Simulation summary

- tin disulfide (Fd-3m), under uniaxial strain of -3.6% in the [001] direction, other dimensions fixed: LDA lowest Γ-point phonon frequency excluding acoustic modes (imaginary reported as negative) 56.74 cm⁻¹
- KNa2Au3SbAs (R3m): LAK formation energy -0.52 eV per atom
- NbTiSi (P-62m): r2SCAN (remark: doubtful) bulk resistivity at room temperature 102.7 uOhm cm
- Ag2HgGeSe3Te (Cm): HSE06 volume 28.1 Å³ per atom
- magnesium metasilicate (R32): r2SCAN (remark: without LO-TO splitting) ω_max(Γ) 842 cm⁻¹; vs experimental value: MgSiO3 (R-3): highest zone-centre phonon = 802 cm⁻¹ (powder, 293 K, Raman spectroscopy)
- magnesium oxide (F-43m): PET-OMAD-S (machine-learned potential) G_Hill 49.57 GPa, polycrystalline Young's modulus (Hill) 130.5 GPa, elastic stiffness constant C11 151.8 GPa, elastic stiffness constant C12 101.6 GPa, elastic stiffness constant C44 77.92 GPa, Poisson's ratio (Voigt–Reuss–Hill average) 0.316; vs experimental value: MgO (Fm-3m): shear modulus = 130.8 GPa; MgO (cubic, Fm-3m): Young's modulus = 320 GPa, Poisson's ratio = 0.175 (293 K, polycrystal average from single-crystal data)
- Cd2GeSn3Se6 (C2/m): HSE06 (remark: doubtful: it includes the strain energy of another functional's geometry) formation energy referenced to the P4/mmm phases of CdSnSe2 and GeSnSe2 4.815 meV atom⁻¹
- 3R-gallium selenide, +2% uniaxial strain parallel to [1-100]: r²SCAN+D3(BJ) lowest Γ-point phonon frequency excluding acoustic modes (imaginary reported as negative) 58.87 cm⁻¹
- TaRh (P4/mmm): MS2 volume 15.4 Å³ per atom
- BAl3SbAs3 (P3m1): r2SCAN density of states within about 0.2 eV of the Fermi energy 0.060 states/eV per atom
- GaB4As2P2Sb (P1): PBEsol static dielectric constant κ 11.9
- YPt3B2 (P6/mmm): HSE06 computed E_gap 0.00 eV
- Al4Sb3As (P21): PBEsol G_Hill 32.31 GPa, polycrystalline Young's modulus (Hill) 81.40 GPa, formation energy referenced to the Pa-3 phases of AlAs and AlSb 14.71 meV atom⁻¹, Poisson's ratio (Voigt–Reuss–Hill average) 0.260, Vickers hardness H_V from an empirical formula 4.879 GPa, longitudinal acoustic velocity (polycrystalline average) 4.671 km s⁻¹
- BaRuAsO6 (P312): GAM (remark: not the ground state) maximum local spin moment 2.003 Bohr magnetons
- ordered In0.25Al0.75N (Amm2), +3% biaxial (001) strain at constant perpendicular cell length: PBEsol+D3(BJ) computed lowest direct bandgap 1.672 eV
- ordered K0.5Na1.5S (P-4m2): DSH computed E_gap 4.57 eV
- MgLa2HfO6 (C2/m): r²SCAN+D3(BJ)-ATM (remark: doubtful) directionally averaged hole effective mass (harmonic mean) 1.106 m0
- Hf4ZnC2P (P-6m2): r2SCAN density of states within about 0.2 eV of the Fermi energy 0.438 states/eV per atom
- PtPd2Au (P4/mmm): PBEsol+DMFT largest lasting magnetic moment of any d shell in the paramagnetic regime 0.074 Bohr magnetons, maximum instantaneous local moment of a d shell 0.724 Bohr magnetons, m*/m_band 1.071
- TlPbTeCl (R3m): PBEsol (remark: doubtful) ε_∞ (isotropic average) 9.871, n_∞ (orientational average) 3.142
- SrNbSbO6 (Cm): PBEsol effective mass of electrons 0.71 m0
- TiW2 (Fd-3m): RPA@r²SCAN energy difference ΔE with respect to the P-3m1 phase 121.9 meV atom⁻¹
- Mg3ZnSi2O8 (Cm), under uniaxial strain of +3% in the [001] direction, other dimensions fixed: PBEsol lowest Γ-point phonon frequency excluding acoustic modes (imaginary reported as negative) 73.63 cm⁻¹
- NaAuICl (R3m): SevenNet-0 (machine-learned potential) formation energy -0.94 eV per atom